1. Ca2CdNi2 (Immm): LDA volume per atom 19.1 A^3/atom
2. Ag₁₀CoNi (I4/mmm, #139): r2SCAN volume per atom 16.3 A^3/atom
3. Ba₂CaNbO₆ (C2/m, #12), -3% uniaxial strain along [100]: PET-MAD-S 1.6 (machine-learned potential) volume per atom 15.2 A^3/atom
4. RuGa₃ (P4₂/mnm, #136): B3LYP volume per atom 18.4 A^3/atom [lab value: volume = 17.56 Å³/atom (diffraction)]
5. Ni₆Ge₂Si (P6̄, #174): r2SCAN volume per atom 11.4 A^3/atom
6. CsKPbF6 (P312): r2SCAN volume per atom 23.7 A^3/atom
7. SnS₂ (Pna2₁, #33): r²SCAN+D3(BJ)-ATM volume per atom 27.4 A^3/atom
8. ZrAuPb (P-6m2): PBEsol volume per atom 21.3 A^3/atom
9. CaMg3Se4 (Cm): PET-OMat-S (machine-learned potential) volume per atom 29.0 A^3/atom
10. Mg₂Ti₂Au₂AgZn (P4̄m2, #115): HSE06 volume per atom 16.9 A^3/atom
11. RbKCd₂Cl₄Br₂ (I4/mmm, #139): PBEsol volume per atom 29.0 A^3/atom
12. Ag (Fm-3m), +0.8% uniaxial strain along [111]: PBEsol volume per atom 16.7 A^3/atom [lab value: unstrained Ag (Fm-3m): volume = 16.87 Å³/atom (diffraction)]
13. orthorhombic LaYO3 (Pnma), at 9 GPa: PET-OMAD-S (machine-learned potential) volume per atom 14.3 A^3/atom
14. Al4SbAs3 (P21): r²SCAN+D4 volume per atom 22.3 A^3/atom
15. ε-W₂C: r2SCAN volume per atom 12.5 A^3/atom
16. ScSeO₃Cl (P2₁/m, #11): r2SCAN volume per atom 17.4 A^3/atom
17. AgH₃N₃C₃O₃Cl (R3m, #160): MACE-MPA-0 (machine-learned potential) volume per atom 13.8 A^3/atom
18. Cu₃AsTe₂Se₂ (C2, #5), +3% uniaxial strain along [001]: SevenNet-l3i5 (machine-learned potential) volume per atom 24.6 A^3/atom
19. C54 TiSi2 (Fddd): optB88-vdW volume per atom 14.4 A^3/atom [lab value: volume = 14.14 Å³/atom (diffraction)]
20. KZn2AlS4 (I-42m): PET-MAD-S 1.6+D3(BJ) (machine-learned potential) volume per atom 21.6 A^3/atom
21. Zn₅Cu₃ (P4/mmm, #123): PBEsol volume per atom 12.7 A^3/atom
22. MgYIr₂Ga₂ (P3̄m1, #164), -2% biaxial strain in the (0001) plane: r2SCAN volume per atom 17.2 A^3/atom
23. Na₂In₃BrCl₄ (C2/m, #12): PET-MAD-S 1.6 (machine-learned potential) volume per atom 28.4 A^3/atom
24. Y₂PdGa (Amm2, #38): SCAN volume per atom 22.8 A^3/atom
25. Pt4AgTiCu4 (Pmmm), at 5 GPa: EAM (force field) volume per atom 13.4 A^3/atom
26. CuInSn (P63mc): PET-OMat-S (machine-learned potential) volume per atom 22.3 A^3/atom
27. CoB (Pnma): rev-vdW-DF2 volume per atom 7.7 A^3/atom [lab value: volume = 7.86 Å³/atom (diffraction)]
28. Na₂ZnCl₄ (Cmmm, #65): PBEsol volume per atom 23.6 A^3/atom
29. Mg3InSc4Ni2 (Amm2): r²SCAN+rVV10 volume per atom 19.6 A^3/atom
30. AgH (P63/mmc): PBEsol volume per atom 9.9 A^3/atom
31. InAl₃PSb₃ (R3m, #160), -3% uniaxial strain along [11-20]: LDA volume per atom 27.4 A^3/atom
32. Y4S5Te (C2/m): PBEsol volume per atom 26.6 A^3/atom